{"compound": "SiP", "system": "free-standing 2D crystal", "method": "r2SCAN meta-GGA", "remark": "doubtful: it includes the strain energy of another functional's geometry", "formation energy [eV/atom]": -0.17}
{"compound": "CoPdB2", "space_group": "#14", "system": "2 + 2 superlattice", "method": "r2SCAN meta-GGA", "formation energy [eV/atom]": -0.02}
{"compound": "B2 CoFe", "space_group": "Pm-3m", "method": "DFT (PBEsol)", "formation energy [eV/atom]": -0.03}
{"compound": "Co2NiCuAl4", "space_group": "#25", "method": "DFT (PBEsol)", "formation energy [eV/atom]": -0.53}
{"compound": "BaSi2", "space_group": "#191", "method": "r2SCAN meta-GGA", "formation energy [eV/atom]": -0.39, "measured": "BaSi2 (Pnma): formation enthalpy -140 kJ/mol, or -0.484 eV/atom (powder, Knudsen effusion vapour pressures)"}
{"compound": "NbS2", "space_group": "#194", "method": "optB88-vdW", "remark": "doubtful: it includes the strain energy of another functional's geometry", "formation energy [eV/atom]": -1.25, "measured": "NbS2 (phase not stated): formation enthalpy -356 kJ/mol (298.15 K)"}
{"compound": "SrCaPd4Al2", "space_group": "#25", "system": "1 + 1 superlattice", "method": "SCAN", "remark": "doubtful: it includes the strain energy of another functional's geometry", "formation energy [eV/atom]": -0.86}
{"compound": "VWBC", "space_group": "#25", "system": "2 + 2 superlattice", "method": "DFT (PBEsol)", "formation energy [eV/atom]": -0.21}
{"compound": "Ni2Ga2Al", "space_group": "P-3m1", "method": "PET-OMat-S (machine-learned potential)", "formation energy [eV/atom]": -0.48}
{"compound": "HfTi6In", "space_group": "#187", "method": "DFT (PBEsol)", "formation energy [eV/atom]": -0.03}
{"compound": "WPt4", "space_group": "#87", "method": "PET-OMat-S (machine-learned potential)", "formation energy [eV/atom]": -0.30}
{"compound": "Co2ZrGe2", "space_group": "#139", "method": "BEEF-vdW", "remark": "doubtful: it includes the strain energy of another functional's geometry", "formation energy [eV/atom]": -0.43}